When a neutral missing Se atom (site 1 of 4) in ordered In0.375Ga0.625Se0.5S0.5 (P1, No. 1) (relative to the pure elements, supercell of 32 atoms) is calculated with rVV10, the formation energy is 1.79 eV.

We ran DFT-PBEsol on AlMg2SbO6 (R3, No. 146) and found that its formation energy is -2.48 eV/atom.

We ran vdW-DF2 on Cu3Nb2O8 (P-1, No. 2) (remark: not the ground state) and found that its largest spin moment on one atom is 0.596 μB. As measured, Cu3Nb2O8 (P-1) has an ordered moment of 0.69 μB (triclinic, polar helicoidal magnetic phase, powder, for Cu, 1.6 K).

We ran optB88-vdW on HgMoIr2 (P4/mmm, No. 123) and found that its density of states within about 0.4 eV of the Fermi level is 0.617 states/eV per atom.

We ran SOGGA on BaAu3Ge (P4/nmm, No. 129) and found that its formation energy is -0.51 eV/atom.

When the neutral O self-interstitial in LaVO4 (I4_1/a, No. 88) (48-site supercell) is calculated with DFT-r2SCAN, the largest shift of a host atom is 0.772 Å.

When a neutral Ru vacancy in SrRuAgP (P4/nmm) (32-atom cell, from the pure elements) is calculated with DFT-r2SCAN, the formation energy is 2.07 eV.

When a neutral missing P atom (site 1 of 4) in ordered In0.25Al0.75P (R3m, No. 160) (relative to the pure elements, supercell of 32 atoms) is calculated with LAK (remark: doubtful: it includes the strain energy of another functional's geometry), the formation energy is 2.72 eV.

We ran DFT-HSE06 on a (10-10) film of GaF3 (roughly 7 Å in thickness, outermost F sites occupied by Br) and found that its ionization energy is 8.85 eV.

We ran DFT-r2SCAN on the (10-10) surface of Nb2CuZn3 (P63/mmc) (8.7 Å film) and found that its surface energy is 1.95 J/m2.

We ran SevenNet-l3i5 (machine-learned potential) on Ni2AuZn(100) (I-4m2, No. 119) (d_slab = 5.6 Å) and found that its surface energy is 1.55 J/m2.

When ordered In0.6Ga0.4P0.2As0.8(010) (Cm, No. 8) (d_slab = 8.3 Å) is calculated with DFT-r2SCAN, the ionization energy is 5.24 eV.

When VCu2(10-10) (P6/mmm, No. 191) (d_slab = 10.7 Å) is calculated with OFR2, the density of states within about 0.2 eV of the Fermi level is 0.980 states/eV per atom.

When Cu2PbTe3 (Cm, No. 8) is calculated with DFT-r2SCAN, the volume is 29.8 Å³/atom.

When Pt4NiAg (P4/mmm) is calculated with DFT-r2SCAN, the lattice constant a is 2.754 Å, the lattice constant c is 11.75 Å, the density is 17.65 g/cm³, the mean distance to the nearest neighbour is 2.676 Å and the shortest distance between two atoms is 2.598 Å.

We ran DFT-HSE06 on Sn substituting for Co in La2FeCoO6 (R-3) (1 in 4) (remark: doubtful) and found that its net spin moment of the cell is 19 μB.